{"compound": "Zr4Au", "space_group": "C2/m", "method": "DFT (r2SCAN)", "theoretical E_gap [eV]": 0.00}
{"compound": "EuMg2Ge2", "space_group": "I4/mmm, #139", "method": "hybrid DFT (HSE06)", "theoretical E_gap [eV]": 0.00}
{"compound": "Pb2Cd3S4Se", "space_group": "R3m, #160", "method": "hybrid DFT (HSE06)", "theoretical E_gap [eV]": 1.53}
{"compound": "PrNiSi", "space_group": "P4/nmm, #129", "method": "HISS", "theoretical E_gap [eV]": 0.00}
{"compound": "MnVSe3", "space_group": "P21/m", "system": "+2.25% biaxial strain in the (001) plane, other dimensions held", "method": "rVV10", "theoretical E_gap [eV]": 0.00}
{"compound": "SbSe2", "space_group": "C2/m, #12", "method": "TASK", "theoretical E_gap [eV]": 1.52}
{"compound": "YRhH6", "space_group": "R-3m", "method": "MS2", "theoretical E_gap [eV]": 1.73}
{"compound": "Sc4Ag2MgAl", "space_group": "R-3m, #166", "system": "+2.25% strain applied along the [11-20] axis", "method": "OFR2", "theoretical E_gap [eV]": 0.00}
{"compound": "CrC2", "space_group": "P6/mmm, #191", "system": "keeping the CrB2 lattice", "method": "OFR2", "theoretical E_gap [eV]": 0.00}
{"compound": "RbNa2MnO4", "space_group": "I-4, #82", "method": "DFT (r2SCAN)", "theoretical E_gap [eV]": 1.69}
{"compound": "SnS", "space_group": "P6_3/mmc, #194", "method": "DFT (r2SCAN)", "theoretical E_gap [eV]": 0.00, "measured": "SnS (orthorhombic layered, Pnma): band gap = 1.15 eV (80 K, optical absorption)"}
{"compound": "AlGa4NP4", "space_group": "P1, #1", "system": "(001) in-plane biaxial strain of -1.6%", "method": "hybrid DFT (HSE06)", "theoretical E_gap [eV]": 2.22}